Simulation summary

DFT-PBEsol predicts that Ta10ZrV in C2/m has an atomic volume of 17.6 Å3/atom.
optB86b-vdW predicts that ordered Zr0.5Ti0.5S3 in Pm has an atomic volume of 19.6 Å3/atom.
DFT-PBEsol predicts that TaHf2AlB8 in P6/mmm has an atomic volume of 9.3 Å3/atom.
optB88-vdW gives NbTe2 in R3m an atomic volume of 28.6 Å3/atom. As measured, NbTe2 (C2/m) has a volume of 26.20 Å³/atom (diffraction).
LAK gives Li2SiSe3 in Imm2 an atomic volume of 23.2 Å3/atom.
vdW-DF3-opt2 gives V3Co2Ir in C2/m an atomic volume of 12.2 Å3/atom.
MS-B86bl gives Hf2ZnN in R-3m an atomic volume of 15.3 Å3/atom.
PET-OMAD-S (machine-learned potential) gives ordered Hg0.75Mg0.25S in P-43m an atomic volume of 24.5 Å3/atom.
PET-OMat-S (machine-learned potential) gives GaAlN2 in Pmn21 an atomic volume of 11.2 Å3/atom.
DFT-PBEsol predicts that stannite-type Cu2CdSnTe4 (+0.75% [100] uniaxial strain) has an atomic volume of 29.5 Å3/atom.
MS-B86bl gives WSi5C6 in P3m1 an atomic volume of 10.9 Å3/atom.
DFT-r2SCAN gives FrK2F3 in P-3m1 (+1.2% uniaxial strain along [0001]) an atomic volume of 22.1 Å3/atom.
rVV10 gives Hf3S3Se2Te in P3m1 ((0001) biaxial strain, ε = +0.75%) an atomic volume of 25.4 Å3/atom.
DFT-r2SCAN predicts that Sc3Pt2Al in Immm has an atomic volume of 18.9 Å3/atom.
DFT-r2SCAN predicts that Rb3K3OTe2 in Fmm2 has an atomic volume of 35.9 Å3/atom.
rVV10 gives Ca2LaO2 in R-3m an atomic volume of 20.0 Å3/atom.